First-principles data

Calculations on GeSi₂ (C2/m) with DFT-PBE yield a theoretical direct gap Eg,dir of 1.064 eV.
With SevenNet-0 (machine-learned potential), we obtain for the neutral C vacancy (VC) (site 1 of 6) in GeSi₅C₆ (P3m1) (48-atom cell, from the pure elements) a formation energy E_f of 1.10 eV.
With DFT (LDA), we obtain for the (110) face of TaHfSi (Fmmm) (8.9 Å film) (remark: doubtful: it includes the strain energy of another functional's geometry) a surface energy per unit area of 2.68 J/m2.
Calculations on the (111) surface of TaAg3 (Pm-3m) (4.8 Å film) with DFT-PBE yield a mean nearest-neighbour distance of 2.709 Å, a distance between the top and bottom atomic planes of the slab of 3.039 Å and a shortest nearest-neighbor distance of 2.709 Å.
Calculations on the neutral Mg vacancy (VMg) in ZnMgO₂ (R3m) (28-atom cell, from the pure elements) with DFT-PBEsol yield a formation energy E_f of 8.46 eV.
With DFT-PBE, we obtain for the (001) face of pseudobrookite ferric titanate (15.2 Å film) (remark: not the ground state) a highest spin moment of any atom of 3.617 Bohr magnetons.
With DFT-PBEsol, we obtain for Zn substituting for Mn (ZnMn) in Al₅Mn₂ (P4/mbm) (25% Zn) a density of states within about 0.4 eV of the Fermi energy of 0.470 states/eV per atom, a spin polarisation near the Fermi level of -17.45 %, a total magnetic moment per cell of 5.125 Bohr magnetons and a highest spin moment of any atom of 1.993 Bohr magnetons.
Calculations on Sn3ZnO4 (Pmm2) with HSEsol yield a theoretical direct gap Eg,dir of 2.363 eV.
With DFT-PBE, we obtain for TiO2 (Pnma) a cell parameter a of 5.979 Å, a b of 3.773 Å, a c of 9.069 Å, a density of 2.592 g/cm³, a mean nearest-neighbour distance of 1.843 Å and a shortest nearest-neighbor distance of 1.787 Å. Measurements on TiO2 (phase not stated) find a density of 4.3 g/cm³.
With DFT-PBEsol, we obtain for the (112̄0) face of CuCo (P6̄m2) (6.1 Å film) (remark: doubtful) a spin polarisation near the Fermi level of -74.14 %.
Calculations on Ni substituting for Ru in Ru (Fm-3m) (1 in 27) with MACE-MPA-0 (machine-learned potential) yield an energy of substitution of 0.19 eV.
Calculations on the (001) face of CaSrSi (Pnma) (18.0 Å film) with DFT-PBEsol yield a mean nearest-neighbour distance of 3.044 Å, a distance between the top and bottom atomic planes of the slab of 16.60 Å and a shortest nearest-neighbor distance of 2.952 Å.
Calculations on KRb₃H₂F₂ (I4/mmm) with DFT-r2SCAN yield a cell parameter a of 5.703 Å and a c of 11.38 Å.
With DFT-PBE, we obtain for the neutral Ca vacancy (VCa) in calcium tungstate (I4₁/a) (24-atom cell) a total magnetic moment per cell of 2 Bohr magnetons and a highest spin moment of any atom of 0.114 Bohr magnetons.
Calculations on the (110) surface of rock-salt TiN (Fm-3m) (6.0 Å film) with DFT (LDA) yield a vacuum work function of 3.56 eV. In experiments on TiN (Fm-3m), the work function is 4.7 eV.
With DFT-PBEsol, we obtain for a film, in (110) orientation, of indium nitride (about 11 Å thick, with Sc for the outermost In) a mean nearest-neighbour distance of 2.085 Å, a thickness between the outermost atoms of 8.541 Å and a minimum distance d_min from a substitution site to any atom in the rest of the slab of 2.006 Å.
Calculations on P2O5 (Fdd2) with DFT-PBEsol yield a cell parameter a of 8.134 Å, a b of 16.43 Å and a c of 5.396 Å. In the lab, it shows a = 8.115, b = 16.314, c = 5.265 Å (diffraction, on the paper's own axes).
Calculations on a two-dimensional crystal of arsenic selenide with PW91 yield a valence band maximum below the vacuum level of 5.08 eV.
With MACE-MPA-0 (machine-learned potential), we obtain for FeMnGe₄ (I422) (remark: without LO-TO splitting) a highest phonon wavenumber at q = 0 (without LO–TO splitting) of 201 cm-1.
With r²SCAN+SOC, we obtain for a (100) film of SnSb (about 15 Å thick, with Pb for the outermost Sn) a vacuum work function of 4.12 eV.
With PW91, we obtain for the (101) surface of φ-AgIn2 (I4/mcm) (10.8 Å film) (remark: doubtful) a density of states within about 0.2 eV of the Fermi energy of 0.390 states/eV per atom.
With DFT-PBEsol, we obtain for In substituting for Si (InSi) (8-fold site) in EuCsSi₄ (Pmmm) (1 in 16) an energy of substitution of 0.31 eV.
With EAM (force field), we obtain for the (100) face of Mo₅W (C2/m) (3.8 Å film) a surface energy per unit area of 2.59 J/m2.
Calculations on the (11-20) surface of GaBAsSb (R3m) (3.8 Å film) with WC yield a valence band maximum below the vacuum level of 5.03 eV.
With DFT-PBEsol, we obtain for the (010) face of SnAgAu₂ (Cmcm) (10.2 Å film) a vacuum work function of 4.65 eV.
With r²SCAN+rVV10, we obtain for the (110) face of zinc-blende indium antimonide (F4̄3m) (6.9 Å film) (remark: doubtful: it includes the strain energy of another functional's geometry) a surface energy per unit area of 0.57 J/m2.
With vdW-DF-cx, we obtain for Fe₂CdSr₂BaO₆ (Cm) a ΔHf of -2.14 eV/atom.
Calculations on the (100) surface of Li2AgSb (Cmcm) (4.0 Å film) with HSE06@PBE (remark: doubtful: the step to a band edge, which was taken from another method's bands, may not hold here) yield a valence band maximum below the vacuum level of 3.32 eV.
With DFT-PBE, we obtain for Zr₃C₂ (R3m) (remark: doubtful: the average over energy may be far from the value at the Fermi level itself, and can even change the other way) a density of states within about 0.4 eV of the Fermi energy of 0.445 states/eV per atom.
Calculations on the (111) face of L12 FeNi₃ (6.0 Å film) with DFT-PBEsol yield a net spin moment of 1.27 μB/atom.
Calculations on the (10-10) surface of Pb3SeTe2 (P-3m1) (15.5 Å film) with DFT-PBEsol yield a surface energy per unit area of 0.43 J/m2.
Calculations on the (101̄0) face of NiAs-type chromium monotelluride (P6₃/mmc) (7.2 Å film) with MACE-MPA-0 (machine-learned potential) yield a surface energy per unit area of 0.41 J/m2.